Simulation summary

compound & space group & system & method & result & observed \\
\hline
rhombohedral Ti2Si3C3Sn2 & R3m, rhombohedral & - & DFT-PBEsol & density of states within about 0.2 eV of the Fermi level 0.470 states/eV per atom & - \\
trigonal In2GaN3 & P-3m1, trigonal & under biaxial strain of +0.75% in the (10-10) plane & DFT (LDA) & lowest optical phonon at the zone centre (negative if imaginary) 83.03 cm⁻¹ & - \\
Ca2HfZrO6 & P4/mmm & - & DFT-PBEsol & mean electron mass 0.50 m_e & - \\
hexagonal InTe & P63/mmc, hexagonal & uniaxial [11-20] strain of +1.6% & PBE+D3(BJ) & volume 36 Å³/atom & unstrained InTe (Fm-3m): volume 29.22 Å³/atom (diffraction) \\